{"compound": "anti-PbCl2-type Rb₂S", "method": "LDA", "cell volume per atom [Å³/atom]": 31.7, "lab value": "Rb2S (Fm-3m): volume 37.31 Å³/atom (diffraction)"}
{"compound": "Ga3PAs2", "space_group": "P3m1", "method": "PBE+D3(BJ)", "cell volume per atom [Å³/atom]": 22.3}